DFT results

RPBE run on rhombohedral Bi2P2S3 (R-3m) finished: volume per atom = 24.5 Å^3/atom
PBE run on monoclinic Mn5CdSe6 (C2/m) (remark: not the ground state) finished: ρ = 5.855 g/cm³, mean NN distance = 2.673 angstrom, lattice parameter a = 14.04 angstrom, unit-cell parameter b = 3.871 angstrom, unit-cell edge length c = 9.265 angstrom, conventional-cell β = 104.1 degrees
PBE0@PBE run on orthorhombic NbTaLi2O6 (Amm2), at 5 GPa finished: theoretical electronic band gap = 6.06 eV
rVV10 run on tetragonal MgSn2Cd3Se6 (P4mm) finished: volume per atom = 28.6 Å^3/atom
PET-MAD-S 1.6 (machine-learned potential) run on orthorhombic ZrHf2Y (Pmm2), ε_[001] = +1.2%, uniaxial finished: wavenumber of the lowest-lying optical phonon at the Brillouin zone centre (negative if imaginary) = 73.12 cm-1
MACE-MPA-0 (machine-learned potential) run on orthorhombic scandium tantalate (ScTaO4) (Cmmm) (remark: without LO-TO splitting) finished: maximum zone-center phonon frequency (no LO-TO splitting) = 774 cm-1
PBEsol run on rhombohedral AlBN2 (R3m), at 5 GPa finished: wavenumber of the lowest-lying optical phonon at the Brillouin zone centre (negative if imaginary) = 299.9 cm-1, mean electronic dielectric constant ε_∞ = 4.856, mean long-wavelength refractive index = 2.204, Δn (n_e − n_o) = -0.009
HSE06@PBE run on tin diselenide (SnSe2), atomically thin sheet, both in-plane lattice constants changed by +2% finished: valence band maximum below the vacuum level = 6.67 eV
GW (G0W0 from PBEsol) run on monoclinic Ge2OF2 (C2/m) finished: theoretical lowest direct bandgap = 4.884 eV
PBE run on rhombohedral aluminum carbide, +2.4% isotropic strain within the (11-20) plane (remark: without LO-TO splitting) finished: maximum zone-center phonon frequency (no LO-TO splitting) = 786 cm-1; vs experimental value: Al4C3 (R-3m): highest zone-centre phonon = 864 cm⁻¹ (the highest of six Raman-active modes, at room temperature, by Raman spectroscopy, on a powder)
PBE run on rhombohedral TiHf4C5 (R-3m) finished: volume per atom = 12.1 Å^3/atom
PET-OMAD-S+D3(BJ) (machine-learned potential) run on cubic CaSc2S4 (Fd-3m) finished: ΔH_f = -2.08 eV atom⁻¹
PET-OMat-S (machine-learned potential) run on monoclinic Sn2Au3Ni3 (Pm) finished: bulk modulus B_0 = 124 GPa
PET-OMat-S (machine-learned potential) run on In4Ga2NAs5 (C2) (remark: without LO-TO splitting) finished: maximum zone-center phonon frequency (no LO-TO splitting) = 430 cm-1
PBEsol run on tetragonal ReCrO6 (P4/mmm), at 2.5 GPa finished: total DOS at the Fermi energy = 0.298 states/eV per atom
PET-OMat-S (machine-learned potential) run on monoclinic B5NP4 (Cm), ε_[010] = -3%, uniaxial finished: volume per atom = 10.3 Å^3/atom
PBE+D3(BJ) run on rhombohedral AsSb3Se2Te4 (R3m) finished: ΔH_f = -0.13 eV atom⁻¹
PBEsol run on tetragonal MnLaPS (P4/nmm), at 4 GPa finished: volume per atom = 17.4 Å^3/atom
PBEsol+SOC run on rock salt tin selenide finished: theoretical lowest direct bandgap = 0.215 eV; vs experimental value: SnSe (orthorhombic layered, Pnma): smallest direct gap = 1.06 eV (single crystal, 300 K, spectroscopic ellipsometry)
r2SCAN+rVV10 run on Hg2BiCl (R3m) finished: mean density of states in a window of roughly ±0.2 eV centred on E_F = 0.184 states/eV per atom
PET-OMat-S (machine-learned potential) run on trigonal Sn2GePb5 (P3m1), ε_[0001] = -0.75%, uniaxial finished: E_strained − E_unstrained = 0.318 meV atom⁻¹, σ (uniaxial, tension positive) = -0.348 GPa
PBEsol run on clinoenstatite-type magnesium metagermanate finished: volume per atom = 10.9 Å^3/atom; vs experimental value: volume = 10.88 Å³/atom (293 K, diffraction)
PET-OMAD-S (machine-learned potential) run on hexagonal Nb3TaN4 (P-6m2), ε_[0001] = -1.5%, uniaxial finished: volume per atom = 10.6 Å^3/atom
PBE0@PBE run on MgCdZn2O4 (P3m1), +2.25% biaxial strain in the (11-20) plane, other dimensions held finished: theoretical lowest direct bandgap = 2.670 eV